HSE06 gives AlFeMnW (F-43m) a calculated bandgap of 0.27 eV.

Measurements on Ga2S3 (Cc) find an optical gap of 3.44 eV (α, monoclinic). DD-RSH-CAM with spin-orbit coupling predicts that monoclinic gallium(III) sulfide (Cc) has a calculated bandgap of 3.63 eV.

r²SCAN+rVV10 gives MgBi2Te4 (C2/m) a calculated bandgap of 1.19 eV.

r²SCAN predicts that Ti25Pd27Sn26 (R3) has a calculated bandgap of 0.10 eV.

r²SCAN+rVV10 gives NaLiMg4GaAlTe8 (P-42m) a calculated bandgap of 2.35 eV.

HSE06 predicts that LiCuO2 (Cmcm) has a calculated bandgap of 2.27 eV.

HSE06 gives ScNaS2 (R-3m) a calculated bandgap of 2.74 eV.

r²SCAN+rVV10 predicts that NaSH (P4/nmm) has a calculated bandgap of 3.63 eV.

Experimentally, AlP (F-43m) has a band gap of 2.45 eV (300 K, indirect absorption edge). DD-r²SCANH gives wurtzite aluminum phosphide a calculated bandgap of 2.97 eV.

an optimally tuned hybrid with spin-orbit coupling gives K2SbOF5 (P3_1) a calculated bandgap of 7.07 eV.

HSE06 predicts that Cu2Ge2WSe4S4 (P-42m) has a calculated bandgap of 1.47 eV.

HSE06 gives Ti9PtO20 (I-4) a calculated bandgap of 3.21 eV.

DD-RSH-CAM with spin-orbit coupling gives Y7Bi3O10Cl10 (Pm) a calculated bandgap of 5.31 eV.

r²SCAN predicts that TaBaO3 (Pn-3) has a calculated bandgap of 0.00 eV.

r²SCAN gives Ba8BiV15O64Se8 (Pm) a calculated bandgap of 1.69 eV.

HSE06 predicts that Cr2AlY2F15 (Pba2) has a calculated bandgap of 5.22 eV.

r²SCAN predicts that Ga6Hg3Pd2Rh4Ru (Pmmm) has a calculated bandgap of 0.00 eV.

HSE06 gives TaAu2AgSe4 (P-42m) a calculated bandgap of 1.52 eV.

HSE06 predicts that 3BS (Pb4O8SH2) has a calculated bandgap of 3.70 eV.

HSE06 gives GeTa2Te4 (Pnnm) a calculated bandgap of 0.51 eV.

HSE06 predicts that LiB6N4 (P-3m1) has a calculated bandgap of 0.00 eV.

HSE06 predicts that InMgAsTe (P3m1) has a calculated bandgap of 0.95 eV.

G0W0 with spin-orbit coupling predicts that LuYO4 (Cm) has a calculated bandgap of 6.36 eV.

DD-r²SCANH with spin-orbit coupling predicts that BaLuCdPSe2 (Cmcm) has a calculated bandgap of 1.74 eV.

HSE06 gives La7PmBi7IO32 (P1) (remark: 4f levels left out) a calculated bandgap of 1.45 eV.

HSE06 gives aluminum monoxycarbide (Al2CO) (Pna2_1) a calculated bandgap of 3.93 eV.

r²SCAN+rVV10 gives InPb2Te2Br (P2_1/m) a calculated bandgap of 0.83 eV.

Experimentally, BaIrO3 (9R, C2/m) has an optical gap of 0.15 eV (single crystal, approximate, gap opening below the 180 K magnetic transition). HSE06 predicts that BaIrO3 (Pnma) has a calculated bandgap of 0.00 eV.

r²SCAN+rVV10 predicts that Al16Zn8Li16Se37S2 (P1) has a calculated bandgap of 2.74 eV.

HSE06 predicts that Ca15OsO16 (P4/mmm) has a calculated bandgap of 3.23 eV.

r²SCAN+rVV10 gives Mo16Se31 (R3m) (non-spin-polarized) a calculated bandgap of 0.74 eV.

HSE06 predicts that zircon-type yttrium arsenate has a calculated bandgap of 6.11 eV.